## ZrTiMn2Co2 (P-4m2)
DFT-PBEsol results
atomic volume: 13 Å³/atom

## trigonal BaSi2 (P-3m1), -1.5% biaxial strain in the (11-20) plane
MS1 results
atomic volume: 25 Å³/atom
experiment: unstrained BaSi2 (P-3m1): volume 25.20 Å³/atom (diffraction)

## Pt2RuTiSi5 (#156)
DFT-PBEsol results
atomic volume: 16 Å³/atom

## TaSi2 (#12)
DFT-PBEsol results
atomic volume: 16 Å³/atom
experiment: TaSi2 (P6422): volume 14.47 Å³/atom (diffraction)

## GeSc2S4 (#66)
DFT-r2SCAN results
atomic volume: 21 Å³/atom

## Fe2CaC2 (#139), pressure: 4 GPa
DFT-PBEsol results
atomic volume: 11 Å³/atom

## Sn2CdMgSb4 (#82)
DFT-PBEsol results
atomic volume: 34 Å³/atom

## PbCd5S3Se3 (#156)
rev-vdW-DF2 results
atomic volume: 29 Å³/atom

## NiV3N (#221)
DFT (LDA) results
atomic volume: 11 Å³/atom

## NbTaO (#99)
HSE06+D3(BJ) results
atomic volume: 13 Å³/atom

## AlGaIn4As6 (#8)
DFT-PBEsol results
atomic volume: 26 Å³/atom

## FeRuNaP2 (#22), ordered variant in I-4m2
DFT-r2SCAN results
atomic volume: 15 Å³/atom

## AuPd4Ba2P3 (#115)
AM05 results
atomic volume: 19 Å³/atom

## Cd5HgSSe5 (P3m1)
DFT-r2SCAN results
atomic volume: 28 Å³/atom

## Zn4TeSSe2 (#8), uniaxially strained by +2.4% along [010]
PET-OMat-S (machine-learned potential) results
atomic volume: 24 Å³/atom

## PbCoRuO6 (#149)
MACE-MPA-0 (machine-learned potential) results
atomic volume: 13 Å³/atom